Computed values

According to PBE+D3(BJ), HfZrS2Te2 (#6) has a mean density of states in a window of roughly ±0.2 eV centred on EF of 0.215 states/eV per atom.

According to PBE, SrNi2As2 (101) (#139) (film thickness 11.6 Å) has a mean density of states in a window of roughly ±0.2 eV centred on EF of 0.666 states/eV per atom.

At the PBEsol level, CoNiGeSi (010) (#31) (film thickness 16.0 Å) shows a mean density of states in a window of roughly ±0.2 eV centred on EF of 0.674 states/eV per atom.

According to PBE+D3(BJ), NbSSe (#160) has a mean density of states in a window of roughly ±0.2 eV centred on EF of 0.886 states/eV per atom and an avg. Fermi velocity vF of 2.318 10⁵ m/s.

According to r2SCAN, CoCu3 (001) (#63) (film thickness 7.0 Å) has a mean density of states in a window of roughly ±0.2 eV centred on EF of 0.506 states/eV per atom, a spin polarization around the Fermi energy of -38.85 % and a largest local magnetic moment (spin contribution) of 1.966 μ_B.

According to PBEsol, NiAl3 (11-20) (#166) (film thickness 8.5 Å) has a mean density of states in a window of roughly ±0.2 eV centred on EF of 0.440 states/eV per atom.

According to LDA, fluorite-type NiSi2 (111) (film thickness 18.9 Å) has a mean density of states in a window of roughly ±0.2 eV centred on EF of 0.325 states/eV per atom.

According to r2SCAN, hexagonal Laves phase CaMg2 (10-10) (film thickness 10.8 Å) (remark: doubtful) has a mean density of states in a window of roughly ±0.2 eV centred on EF of 0.796 states/eV per atom.

At the PBE level, ScNbB2 (100) (#31) (film thickness 6.3 Å) shows a mean density of states in a window of roughly ±0.2 eV centred on EF of 0.467 states/eV per atom.

According to r2SCAN, W6Mo (110) (#12) (film thickness 8.6 Å) has a mean density of states in a window of roughly ±0.2 eV centred on EF of 0.713 states/eV per atom.

According to PBE, PbSn (11-20) (#166) (film thickness 6.8 Å) has a mean density of states in a window of roughly ±0.2 eV centred on EF of 0.402 states/eV per atom.

At the LDA level, a (0001) film of Pt2Ni (thickness ≈ 13 Å, indexed as {111} in the underlying cubic cell, Rh substituted for the outermost Pt) shows a mean density of states in a window of roughly ±0.2 eV centred on EF of 1.578 states/eV per atom, a spin polarization around the Fermi energy of -26.14 % and a largest local magnetic moment (spin contribution) of 0.893 μ_B.

At the optB88-vdW level, the (11-20) surface of NiFe (P-6m2) (6.2 Å film) (remark: doubtful) shows a mean density of states in a window of roughly ±0.2 eV centred on EF of 1.052 states/eV per atom and a spin polarization around the Fermi energy of -68.35 %.

At the PBEsol level, TaSi3C4 (11-20) (#156) (film thickness 7.9 Å) shows a mean density of states in a window of roughly ±0.2 eV centred on EF of 0.175 states/eV per atom.

At the PBE level, KEuAu2Al2 (010) (#8) (film thickness 9.7 Å) (remark: doubtful) shows a mean density of states in a window of roughly ±0.2 eV centred on EF of 0.826 states/eV per atom and a spin polarization around the Fermi energy of 36.59 %.

According to PBEsol, Sn4Ge3 (110) (#12) (film thickness 8.0 Å) has a mean density of states in a window of roughly ±0.2 eV centred on EF of 0.434 states/eV per atom.

According to r2SCAN, the (0001) surface of hcp Ag (P63/mmc) (11.8 Å film) has a mean density of states in a window of roughly ±0.2 eV centred on EF of 0.273 states/eV per atom.

At the PBEsol level, Fe4Co (100) (#12) (film thickness 6.9 Å) (remark: doubtful) shows a mean density of states in a window of roughly ±0.2 eV centred on EF of 1.927 states/eV per atom.

At the r2SCAN level, the (110) surface of TiNbRu2 (Fm-3m) (8.8 Å film) (remark: doubtful) shows a mean density of states in a window of roughly ±0.2 eV centred on EF of 0.680 states/eV per atom.

At the PBE level, the (001) surface plane of testibiopalladite (PdSbTe) (film thickness 10.0 Å) shows a mean density of states in a window of roughly ±0.2 eV centred on EF of 0.426 states/eV per atom.

According to PBE+D3, In (10-10) (#194) (film thickness 11.6 Å) has a mean density of states in a window of roughly ±0.2 eV centred on EF of 0.467 states/eV per atom.

According to PBE+D3(BJ), the (110) surface of zinc-blende GaBi (F-43m) (13.4 Å film) (remark: doubtful) has a mean density of states in a window of roughly ±0.2 eV centred on EF of 0.050 states/eV per atom.

At the MS2 level, Cu2SnBi (11-20) (#187) (film thickness 6.4 Å) (remark: doubtful) shows a mean density of states in a window of roughly ±0.2 eV centred on EF of 0.441 states/eV per atom.

According to r2SCAN, TiMoPt2Ni2 (#8) has a mean density of states in a window of roughly ±0.2 eV centred on EF of 0.628 states/eV per atom.

According to WC, the (0001) surface of ScCd3 (P63/mmc) (7.2 Å film) (remark: doubtful) has a mean density of states in a window of roughly ±0.2 eV centred on EF of 0.509 states/eV per atom.

At the PBEsol level, the (10-10) surface of η-MgZn2 (P63/mmc) (4.5 Å film) shows a mean density of states in a window of roughly ±0.2 eV centred on EF of 0.335 states/eV per atom.

Experiment gives FeAl (Pm-3m) an ordered moment of 0 μB (for Fe). At the PBEsol level, CsCl-type FeAl shows a mean density of states in a window of roughly ±0.2 eV centred on EF of 1.061 states/eV per atom, an avg. Fermi velocity vF of 3.210 10⁵ m/s, a spin polarization around the Fermi energy of -73.65 % and a largest local magnetic moment (spin contribution) of 0.738 μ_B.

At the PBEsol level, the (001) surface of Fe (Fm-3m) (3.4 Å film) (remark: doubtful) shows a mean density of states in a window of roughly ±0.2 eV centred on EF of 2.514 states/eV per atom.

At the PBEsol level, WGe2 (001) (#139) (film thickness 8.3 Å) shows a mean density of states in a window of roughly ±0.2 eV centred on EF of 0.665 states/eV per atom.

At the r2SCAN level, O'3-NaNiO2 (100) (film thickness 7.5 Å) (remark: doubtful: the cell's symmetry or starting geometry may have kept it from a lower structure) shows a mean density of states in a window of roughly ±0.2 eV centred on EF of 0.176 states/eV per atom and a spin polarization around the Fermi energy of -99.98 %.

At the RPBE level, Ni2CuSn (Ama2) shows a mean density of states in a window of roughly ±0.2 eV centred on EF of 0.631 states/eV per atom.

According to LDA, the (100) surface of Pt2GeSi (Pmn21) (3.6 Å film) has a mean density of states in a window of roughly ±0.2 eV centred on EF of 0.494 states/eV per atom.